As measured, unstrained PdSe2 (Pbca) has a volume of 21.20 Å³/atom (diffraction). We ran DFT-LDA on 1T-PdSe<sub>2</sub> (ε_[0001] = +2%, uniaxial) and found that its mean atomic volume is 18.9 Å³/atom. We ran PET-OMAD-S (machine-learned potential) on Be<sub>4</sub>SeTe<sub>3</sub> (P-4m2, No. 115) (P = 4 GPa) (remark: without LO-TO splitting) and found that its highest Γ-point phonon frequency is 594 cm^-1. When full-Heusler AuBa<sub>2</sub>Sb is calculated with GGA-PBEsol, the theoretical smallest direct gap is 0.848 eV. When MoMgSrCdO<sub>6</sub> (F-43m, No. 216) is calculated with r2SCAN+D3(BJ) (remark: without LO-TO splitting), the highest Γ-point phonon frequency is 878 cm^-1. We ran HSE on IrAuTe<sub>2</sub> (R-3m, No. 166) and found that its theoretical smallest direct gap is 2.021 eV. Experimentally, unstrained GaN (hexagonal, P63mc) has a band gap of 3.4 eV. When GaN ((11-20) in-plane biaxial strain of +3%) is calculated with HSE, the theoretical smallest direct gap is 2.636 eV. When CuBaSi (P6<sub>3</sub>/mmc, No. 194) is calculated with r2SCAN+SOC, the average DOS within approximately ±0.2 eV of the Fermi level is 0.649 states/eV per atom. We ran OFR2 on Mo2IrNi (Pmm2) and found that its mean atomic volume is 13.8 Å³/atom. When Ba2OsBiO6 (R-3) (at 6 GPa) is calculated with HISS (remark: not the ground state), the theoretical bandgap is 2.59 eV. We ran MACE-MPA-0 (machine-learned potential) on Zn<sub>2</sub>Au<sub>2</sub>La (I4/mmm, No. 139) and found that its mean atomic volume is 21.2 Å³/atom. We ran WC on ZnIr<sub>2</sub>Zr (P4/mmm, No. 123) ((110) in-plane biaxial strain of +1.5%) and found that its average DOS within approximately ±0.2 eV of the Fermi level is 0.237 states/eV per atom and its mean Fermi speed is 5.623 10⁵ m/s. We ran vdW-DF-cx on Cu<sub>6</sub>Ag<sub>2</sub>PtIr (Pm, No. 6) (remark: doubtful: it includes the strain energy of another functional's geometry) and found that its ΔH<sub>f</sub> is 0.05 eV per atom. We ran r²SCAN on Cs2TeF4Cl2 (I4/mmm) and found that its mean atomic volume is 31.0 Å³/atom. We ran HSE on La<sub>2</sub>TeS (P6<sub>3</sub>/mmc, No. 194) and found that its theoretical bandgap is 0.00 eV. When SrPtCu4 (P-6m2) is calculated with HISS+SOC, the mean atomic volume is 16.7 Å³/atom. We ran GGA-PBEsol on Al<sub>7</sub>Rh (P4/mmm, No. 123) and found that its bulk modulus B<sub>0</sub> is 109 GPa. When In<sub>2</sub>CaGe<sub>2</sub> (P-3m1, No. 164) is calculated with PET-OMAD-S (machine-learned potential), the bulk modulus B<sub>0</sub> is 49 GPa. When Ga<sub>3</sub>In<sub>4</sub>P<sub>7</sub> (R3m, No. 160) is calculated with r²SCAN, the mean atomic volume is 23.4 Å³/atom. We ran SevenNet-0 (machine-learned potential) on BiInY<sub>2</sub>O<sub>7</sub> (Ama2, No. 40) and found that its mean atomic volume is 14.0 Å³/atom. When Tl3VO4 (Imm2) (+1.5% uniaxial strain along [100], other dimensions held) is calculated with GW (G0W0 from HSE06), the theoretical smallest direct gap is 4.291 eV. We ran GGA-PBEsol on ZrSc<sub>4</sub>Mg<sub>3</sub> (P4/mmm, No. 123) and found that its bulk modulus B<sub>0</sub> is 55 GPa. We ran HSE on NaLiTiF6 (P312) and found that its theoretical bandgap is 7.05 eV. When Cd<sub>2</sub>K<sub>2</sub>Cs<sub>2</sub>Te<sub>3</sub>Se (C2, No. 5) is calculated with r²SCAN, the crystallographic density D<sub>x</sub> is 4.290 g/cm3, the avg. NN distance r<sub>NN</sub> is 3.205 Å, the unit-cell parameter a is 7.099 Å, the unit cell dimension b is 15.84 Å, the lattice parameter c is 7.098 Å and the β angle of the conventional unit cell is 92.10 °. We ran GGA-PBEsol on AlHfC<sub>2</sub> (P4/mmm, No. 123) and found that its Debye temperature from elastic constants is 543.2 K.